First-principles data

| formula | space group | case | observed | functional | result |
|---|---|---|---|---|---|
| AlCu2Pt | P-3m1, #164 | - | - | PBEsol | lowest optical phonon at the zone centre (negative if imaginary) 74.82 cm⁻¹; resistivity from phonons at 300 K (in the basal plane) 4.959 μΩ cm; resistivity from phonons at 300 K (along c) 13.13 μΩ cm; electron-phonon coupling constant λ 0.243; electrons' mean free path at 300 K 15.29 nm |
| wurtzite GaP | P6_3mc, #186 | - | GaP (F-43m): shear modulus 56.5 GPa, Young's modulus 140 GPa | PBEsol | shear modulus (Hill average) 52.56 GPa; Young's modulus (Hill average) 130.6 GPa; elastic constant C11 161.2 GPa; elastic constant C12 53.24 GPa; elastic constant C13 35.47 GPa |
| fcc Ir | Fm-3m | - | volume 14.15 Å³/atom (diffraction) | PBE | volume 15 Å³ per atom |
| Au | - | pressure: 12 GPa | Au (Fm-3m) at ambient pressure: volume 16.88 Å³/atom (293 K, diffraction) | r2SCAN | volume 17 Å³ per atom |
| H2CdO2 | P-3m1, #164 | +2% (0001) biaxial strain, out-of-plane dimension fixed | - | PBEsol+D3 | energy relative to the unstrained cell 4.517 meV/atom; mean in-plane stress, positive in tension 3.788 GPa |
| InBNP | R3m, #160 | - | - | PBEsol | formation energy -0.2 eV per atom |
| BeTe | F-43m | +2% uniaxial strain along [111] | unstrained BeTe (zinc blende, F-43m): band gap 2.8 eV (300 K, indirect, optical reflection) | GW (G0W0@PBE) | calculated band gap 2.7 eV |
| InP | - | +1.5% (001) biaxial strain, out-of-plane dimension fixed | unstrained InP (F-43m): hole mass 0.6 m_e (300 K) | PBEsol | hole mass (harmonic mean over directions) 0.080 m_e; energy relative to the unstrained cell 5.004 meV/atom; mean in-plane stress, positive in tension 2.063 GPa |